DFT (PBEsol) predicts that pyrite ruthenium disulphide in Pa-3, cubic (at 6 GPa) has a V/N of 14.1 Å^3/atom. As measured, RuS2 (Pa-3) at ambient pressure has a volume of 14.72 Å³/atom (diffraction).

DFT (PBE) predicts that ZrHf2NbN4 in Cmmm (-1.2% uniaxial strain along [010]) has a V/N of 11.4 Å^3/atom.